Task: estimate the DFT (LDA) result for Mg6Se2STe3 [P-62m, #189] (remark: doubtful).
Answer: hole mass (harmonic mean over directions) 0.306 m_e

Q: What does DFT (LDA) give for W2Mo2Se7Te [P3m1, #156]?
A: The calculated widest gap near the Fermi level is 0.563 eV and the calculated gap between filled and empty levels is 0.563 eV.

Task: estimate the DFT-PBEsol result for Nb3Mo3N4 [P4mm, #99].
Answer: energy of formation -0.92 eV/atom

Task: estimate the DFT (LDA) result for a sheet of TiSn2S6 [C2/m] (1 layer) (remark: doubtful: it includes the strain energy of another functional's geometry).
Answer: energy of formation -0.71 eV/atom

Task: estimate the DFT (LDA) result for Co2Br5Cl [Amm2] (remark: doubtful: it includes the strain energy of another functional's geometry).
Answer: energy of mixing from CoCl3 and CoBr3 in the P63/mcm structure -0.245 meV/atom

Task: estimate the r2SCAN+D3(BJ) result for a two-dimensional structure of Sn2GeS2Se4 [Cm, #8] (2 ML).
Answer: hole mass (harmonic mean over directions) 0.360 m_e

Task: estimate the DFT-PBEsol result for the (0 1 0) face of Ge2N2O [Cmc2_1, #36] (11.6 Å thick).
Answer: electron affinity 4.90 eV

Task: estimate the DFT-PBEsol result for 1T-platinum(IV) selenide (remark: doubtful: it includes the strain energy of another functional's geometry).
Answer: energy of formation -0.40 eV/atom

Q: What does DFT-PBE give for Al substituting for Zn (site 1 of 5) in CdZn5O6 [P3m1] (1 in 15)?
A: The lattice constant a is 3.318 Å, the lattice constant c is 16.31 Å, the mean distance from the doped site to its 4 nearest neighbours is 1.822 Å and the change in volume per atom is -0.475 %.

Q: What does PBE+D3(BJ) give for a two-dimensional structure of WMo2S6 [Cm, #8] (layer number N = 1)?
A: The electron affinity is 4.01 eV.

Q: What does SevenNet-l3i5+D3(BJ) (machine-learned potential) give for Cl substituting for S in Al4Se3S [P3m1] (1 in 4)?
A: The substitution energy is 0.14 eV.

Q: What does DFT-r2SCAN give for a neutral Pt interstitial in BaPtSi3 [I4mm] (25-atom cell)?
A: The density of states within about 0.4 eV of the Fermi level is 0.296 states/eV per atom.

Q: What does PBE+D3(BJ) give for the (11-20) face of GaAlP2 [P3m1, #156] (7.8 Å thick)?
A: The ionization energy is 5.72 eV.

Task: estimate the LAK result for In2GeSiO7 [Cm, #8].
Answer: calculated band gap 3.38 eV

Task: estimate the WC result for InAlS2O [C2, #5] (remark: doubtful: the gap is so narrow that the bands may be inverted).
Answer: mean electron mass 0.12 m_e

Q: What does DFT-PBE give for tantalum-site titanium (TiTa) in TaIrCo2 [P4/mmm, #123] (doped with 25% titanium)?
A: The density of states within about 0.4 eV of the Fermi level is 0.886 states/eV per atom.

Q: What does DFT-PBEsol give for a neutral vacant oxygen site (VO) (site 3 of 3) in theta-aluminum(III) oxide [C2/m, #12] (30-atom supercell, O-rich conditions)?
A: The defect formation energy is 6.81 eV.

Q: What does PET-MAD-S 1.6 (machine-learned potential) give for the (10-10) face of LiAg [P6_3/mmc, #194] (5.1 Å thick)?
A: The surface energy is 0.74 J/m2.

Task: estimate the DFT-r2SCAN result for a (111)-oriented slab of calcium difluoride (~9 Å thick).
Answer: lattice constant a 3.846 Å and mean distance to the nearest neighbour 2.359 Å

Task: estimate the DFT-PBEsol result for a neutral vacant germanium site (VGe) (site 2 of 2) in GeSi2N4 [Pm, #6] (42-site supercell) (remark: doubtful: the moment doesn't fit the electron count, so bands are partly filled on this k-mesh).
Answer: net spin moment of the cell 3.886 μB and largest spin moment on one atom 0.645 μB

Task: estimate the DFT-PBEsol result for the (11-20) face of SnGe4STe4 [R3m, #160] (6.3 Å thick).
Answer: electron affinity 4.31 eV

Q: What does PET-OMat-S (machine-learned potential) give for the (1 0 0) face of NbNiAl2 [I-4m2, #119] (7.6 Å thick)?
A: The surface energy is 1.72 J/m2.

Task: estimate the PET-OMat-S (machine-learned potential) result for HfSiO4 [C2].
Answer: volume 19.7 Å³/atom
Experimentally, HfSiO4 (I41/amd) has a volume of 10.73 Å³/atom (diffraction).

Q: What does PET-OMAD-S+D3(BJ) (machine-learned potential) give for carbon-site nitrogen (NC) in K2PtC2 [P-3m1, #164] (on 1 of 12 sublattice sites)?
A: The substitution energy is -1.38 eV.

Task: estimate the DFT-PBEsol result for Al6SbAs5 [P31m, #157].
Answer: energy of formation -0.37 eV/atom

Q: What does DFT-HSE06 give for BiSbTe3 [P2/m, #10]?
A: The calculated band gap is 0.33 eV.

Q: What does r2SCAN+D3(BJ)-ATM give for a two-dimensional structure of CdTeMoO6 [P-42_1m, #113] (2 ML)?
A: The mean electron mass is 1.10 m_e.

Task: estimate the DFT-PBE result for the (1 1 1) face of fcc cobalt metal (10.2 Å thick).
Answer: calculated band gap 0.00 eV
Experiment gives bulk Co (A1, Fm-3m) a band gap of 0 eV (metallic, no gap).

Q: What does DFT-PBE give for the (1 0 0) face of GaAl2NAs2 [Imm2, #44] (5.7 Å thick)?
A: The ionization energy is 5.19 eV.

Q: What does PET-OMat-S+D3(BJ) (machine-learned potential) give for PbSiAs2 [R3m]?
A: The lowest optical phonon at the zone centre (negative if imaginary) is 37.03 cm⁻¹.

Task: estimate the WC result for Al2PAs [Pmn2_1, #31] (remark: doubtful).
Answer: hole mass (harmonic mean over directions) 0.442 m_e

Task: estimate the MACE-MPA-0 (machine-learned potential) result for Co3Pt2Cu3 [P-4m2, #115].
Answer: shear modulus (Hill average) 71.09 GPa, Young's modulus (Hill average) 187.6 GPa, elastic constant C11 222.3 GPa, elastic constant C12 144.6 GPa, elastic constant C13 146.5 GPa and elastic constant C33 241.2 GPa